## alpha-CuInSe2
HSE results
remark: doubtful: the step to a band edge, which was taken from another method's bands, may not hold here
calculated smallest valence-to-conduction band gap at the same k-point: 0.774 eV
lab value: band gap = 1.0 eV

## RbCaF3 [Pm-3m]
GGA-PBEsol results
calculated smallest valence-to-conduction band gap at the same k-point: 6.611 eV
lab value: band gap = 10.8 eV (perovskite, impurity luminescence excitation spectrum)

## Zn3GaAlO6 [R3m]
GGA-PBEsol results
calculated smallest valence-to-conduction band gap at the same k-point: 1.281 eV

## KLaHfSnO6 [F-43m]
r²SCAN results
calculated smallest valence-to-conduction band gap at the same k-point: 3.588 eV

## Ga3AlSb2As2 [Pmm2]
DFT-LDA results
remark: doubtful: the gap is so narrow that the bands may be crossed or inverted
calculated smallest valence-to-conduction band gap at the same k-point: 0.042 eV

## Ga2AlBP4 [P3m1]
HSE06@PBE results
calculated smallest valence-to-conduction band gap at the same k-point: 1.475 eV

## MgZn3O4 [Amm2], -1.6% strain applied along the [010] axis
vdW-DF-cx results
calculated smallest valence-to-conduction band gap at the same k-point: 1.284 eV
lab value: MgZn3O4 (alloy, P63mc): band gap = 3.83 eV (film, optical absorption)

## RbTlSnF6 [P3m1]
AM05 results
calculated smallest valence-to-conduction band gap at the same k-point: 4.670 eV